LDA gives the (0 1 0) surface of Sc<sub>2</sub>Se<sub>3</sub> (scandium sesquiselenide) (P2<sub>1</sub>/m) (t<sub>film</sub> = 7.6 Å) an electron affinity (EA) of 4.66 eV.
PET-OMAD-S (machine-learned potential) predicts that Sr<sub>2</sub>Ag(1 0 0) (Pnma) (t<sub>film</sub> = 8.8 Å) has a surface energy of 0.37 J/m2.
LDA predicts that a chlorine substitutional on sulfur (site 2 of 2) in Na<sub>3</sub>BS<sub>3</sub> (sodium orthothioborate) (C2/c) (site fraction 1/12) has a net magnetic moment of the simulation cell (spin only) of 1 μB and a max. atomic spin moment m<sub>s</sub> of 0.645 μB.
r2SCAN gives a neutral lithium interstitial in RbCrSe<sub>2</sub> (R-3m) (periodic cell with 28 atoms) a maximum atomic displacement in the host lattice of 0.166 Å.
r2SCAN gives GaAlN<sub>2</sub>(0 1 0) (Pna2<sub>1</sub>) (t<sub>film</sub> = 15.7 Å) a surface energy of 2.26 J/m2.
HSE06 predicts that TlTaF<sub>6</sub>(1 1 0) (Fm-3m) (t<sub>film</sub> = 10.0 Å) has a computed band gap of 5.86 eV.
optPBE-vdW predicts that corundum-type indium sulphide(11-20) (t<sub>film</sub> = 6.6 Å) has a valence band maximum below the vacuum level of 6.32 eV.
LDA predicts that Hg2STe (Fdd2) has an atomic volume of 28.9 Å³/atom.
HSE06 predicts that Ga<sub>2</sub>S<sub>2</sub>Te (I4<sub>1</sub>md) has a computed width of the largest electronic gap close to E<sub>F</sub> of 3.056 eV and a computed HOMO-LUMO energy gap ΔE<sub>HL</sub> of 3.056 eV.
rSCAN predicts that FeO (Fm-3m) has an electronic DOS in a window of about ±0.4 eV centered on the Fermi energy of 0.665 states/eV per atom, a spin polarisation in the vicinity of the Fermi level of -99.86 % and a max. atomic spin moment m<sub>s</sub> of 3.674 μB. Measurements on it find an ordered moment of 4.03 μB (for Fe, for the composition Fe₀.₉₉O, at 8 K, by neutron diffraction, on a powder).
PET-OMat-S (machine-learned potential) gives a neutral phosphorus-on-bismuth antisite defect in La<sub>2</sub>Sc<sub>2</sub>Bi<sub>2</sub>P (I4/mmm) (35 atoms per supercell, pure elements as reference) an E<sub>f</sub> of -0.04 eV.
HISS gives an antimony substitutional on sulfur in Cd<sub>2</sub>HgSTe<sub>2</sub> (I-4m2) (site fraction 1/5) a computed width of the largest electronic gap close to E<sub>F</sub> of 0.437 eV, a computed HOMO-LUMO energy gap ΔE<sub>HL</sub> of 0.437 eV, a net magnetic moment of the simulation cell (spin only) of 1 μB and a max. atomic spin moment m<sub>s</sub> of 0.366 μB.